Simulation summary

r2SCAN predicts that Sr₂ClF₃ (No. 164) has a theoretical smallest direct gap of 6.74 eV.

r2SCAN predicts that Li2GeWO6 (R3) has a theoretical smallest direct gap of 3.32 eV.

r²SCAN+rVV10 gives YH₂Br (No. 11) a theoretical smallest direct gap of 3.14 eV.

r²SCAN+U gives TiTaO₄ (No. 5) a theoretical smallest direct gap of 1.12 eV.

PBEsol gives Cs₃TlF₆ (No. 225) a theoretical smallest direct gap of 4.17 eV.

r²SCAN+rVV10 gives CsSc₂F₇ (No. 63) a theoretical smallest direct gap of 6.39 eV.

r2SCAN predicts that CsKFe2S4 (C2) has a theoretical smallest direct gap of 1.18 eV.

HSE06 predicts that Tl2Ag2TeS (Pmn21) has a theoretical smallest direct gap of 0.98 eV.

HSE06 predicts that LiLaS₂ (No. 119) has a theoretical smallest direct gap of 1.91 eV and a D_calc of 3.97 g cm⁻³.

r²SCAN+D4 gives germanium tetrachloride (No. 14) a theoretical smallest direct gap of 4.72 eV.

HSE06+D3 gives C4N4Te4 (C2/m) a theoretical smallest direct gap of 1.65 eV, a D_calc of 4.69 g cm⁻³ and an energy relative to competing phases of 637 meV atom⁻¹.

HSE06 gives BaAgAs (No. 194) a theoretical smallest direct gap of 0.59 eV, a D_calc of 6.34 g cm⁻³ and an energy relative to competing phases of -98 meV atom⁻¹.

In experiments on PbHfO3 (perovskite, Pbam), the band gap is 3.4 eV (optical measurement). HSE06 gives lead hafnate (No. 62) a theoretical smallest direct gap of 3.45 eV.

HSE06 gives Cd₂Al₆Se₂S₉ (No. 1) a theoretical smallest direct gap of 3.64 eV.

HSE06 predicts that NaLiMg2F6 (Immm) has a theoretical smallest direct gap of 9.47 eV.

HSE06 gives KCuMoS₄ (No. 82) a theoretical smallest direct gap of 2.45 eV.

r²SCAN+rVV10 gives Ruddlesden–Popper potassium tetrafluoronickelate(II) a theoretical smallest direct gap of 3.42 eV.

r2SCAN gives Gd2O2Te (I4/mmm) a theoretical smallest direct gap of 2.05 eV.

PBE predicts that Li₅OBr₃ (No. 65) has a theoretical smallest direct gap of 3.54 eV.

r²SCAN+rVV10 gives DySBr (Pmmn) (remark: 4f levels left out) a theoretical smallest direct gap of 3.14 eV.

r²SCAN+rVV10 predicts that W₄Si₈N₁₆Se₃ (No. 1) has a theoretical smallest direct gap of 2.12 eV.

HSE06 predicts that TaNBr₂ (No. 11) has a theoretical smallest direct gap of 2.79 eV, a D_calc of 4.24 g cm⁻³ and an energy relative to competing phases of 7 meV atom⁻¹.

r²SCAN+U predicts that ZnCrF₄ (No. 14) has a theoretical smallest direct gap of 1.56 eV.

Experiment gives Cu2ZnSiSe4 (wurtz-stannite, Pmn21) a smallest direct gap of 2.35 eV (300 K). HSE06 predicts that copper zinc silicon selenide (No. 82) has a theoretical smallest direct gap of 1.98 eV.